MoGeO2 [P3m1], on the lattice of MoSnO2 by PBEsol+DMFT -> largest paramagnetic-state d-shell local moment at long times 0.219 Bohr magnetons, largest unscreened (instantaneous) d-shell local moment 1.698 Bohr magnetons, effective mass enhancement 1.217
orthorhombic tantalum niobium tin selenide (Ta₂NbSnSe₈) [Pmm2] by rev-vdW-DF2 -> density of electronic states g(E) within roughly 0.4 eV on either side of the Fermi level 0.630 states/eV per atom
cubic SrCaFeGeO₆ [F4̄3m], keeping the SrCaFeSnO₆ lattice by AM05 -> density of electronic states g(E) within roughly 0.2 eV on either side of the Fermi level 0.201 states/eV per atom, spin polarization ratio near the Fermi energy 75.33 %, maximum spin magnetic moment on a single atom 3.268 Bohr magnetons
rhombohedral In₂S₂Se [R3̄m] by HSE06+D3 -> D_calc 5.249 g/cm3, mean nearest-neighbour distance 2.594 Å, unit-cell edge length a 3.846 Å, c-axis lattice parameter 27.62 Å, average nearest-neighbor distance at the 6-coordinate In site 2.713 Å
C14H10N4O4 [P-1], -2.4% uniaxial strain along [100], other dimensions held by r2SCAN+D3(BJ) -> mean nearest-neighbour distance 1.139 Å, shortest C–neighbor distance in the first coordination shell 1.079 Å, longest C bond length in the first coordination shell 1.424 Å
Ba4N2BrI [R-3m] by r2SCAN-L -> hole eff. mass (directional harmonic avg.) 1.830 m_0
Sc2TiIn [P4/mmm] by PET-OMat-S (machine-learned potential) (remark: without LO-TO splitting) -> highest phonon wavenumber at q = 0 (without LO–TO splitting) 228 1/cm
In2Al3As4Sb [Imm2], on the lattice of Ga2Al3As4Sb by GGA-PBEsol (remark: doubtful) -> hole eff. mass (directional harmonic avg.) 0.179 m_0
rhombohedral cadmium mercury zinc sulfide (CdHg₃Zn₃S₇) [R3m] by r²SCAN -> median of the energy distribution of optical transitions 5.525 eV
trigonal HfNbCS [P3̄m1] by DFT-LDA (remark: doubtful: it includes the strain energy of another functional's geometry) -> enthalpy of formation -1.33 eV atom⁻¹
vacancy-ordered double perovskite Rb₂PtCl₆, (001) plane strained biaxially by +1%, remaining dimensions unchanged by GGA-PBEsol (remark: doubtful) -> hole eff. mass (directional harmonic avg.) 2.636 m_0
blue gold (AuIn₂) by HSE -> calculated VBM–CBM gap 0.00 eV [measured: band gap = 0 eV (a metal, no gap)]
Y3Pt2AuIn3 [P-62m] by PBEsol+U -> density of electronic states g(E) within roughly 0.2 eV on either side of the Fermi level 0.535 states/eV per atom
orthorhombic hafnium zirconium nitride (HfZr₂N) [Immm], ε_biax = +1.5% in the (001) plane by r²SCAN -> density of electronic states g(E) within roughly 0.2 eV on either side of the Fermi level 0.472 states/eV per atom, average band velocity magnitude at EF 4.045 10⁵ m/s, average in-plane stress (tensile positive) 4.910 GPa
tetragonal Rh₆CuNiGa₈ intermetallic [I4/mmm] by MACE-MPA-0 (machine-learned potential) -> enthalpy of formation -0.56 eV atom⁻¹
As4S3Te3, sheet, +1.5% biaxial strain in its plane by GGA-PBEsol (remark: doubtful) -> electron affinity χ 5.19 eV
tetragonal strontium aluminum carbide (Sr₄Al₂C) [I4₁/amd] by AM05 -> density of electronic states g(E) within roughly 0.4 eV on either side of the Fermi level 0.914 states/eV per atom
cubic rhodium bismuth selenide (RhBiSe) [P2₁3], ε_biax = +1% in the (111) plane by r²SCAN -> atomic volume 21.5 Å^3/atom
rhombohedral ZnAl₄P₄S [R3m] by MVS -> calculated VBM–CBM gap 2.10 eV
orthorhombic ZrTaNb₆ intermetallic [Amm2], +1.2% [001]/[010] shear strain by r²SCAN -> mean nearest-neighbour distance 2.836 Å, shortest Nb–neighbor distance in the first coordination shell 2.804 Å, longest Nb bond length in the first coordination shell 3.572 Å
monoclinic calcium cadmium oxide (Ca₂CdO₃) [C2/c] by r²SCAN -> calculated VBM–CBM gap 2.60 eV
ZrNbTi2V2Ru2 [P-4m2] by r2SCAN+D3(BJ) -> enthalpy of formation -0.33 eV atom⁻¹
TiS2 [P63mc] by HSE -> calculated VBM–CBM gap 0.73 eV [measured: TiS2 (1T, P-3m1): band gap = 0.17 eV]
InGaAsSb [Pmmn] by HSE -> calculated VBM–CBM gap 0.00 eV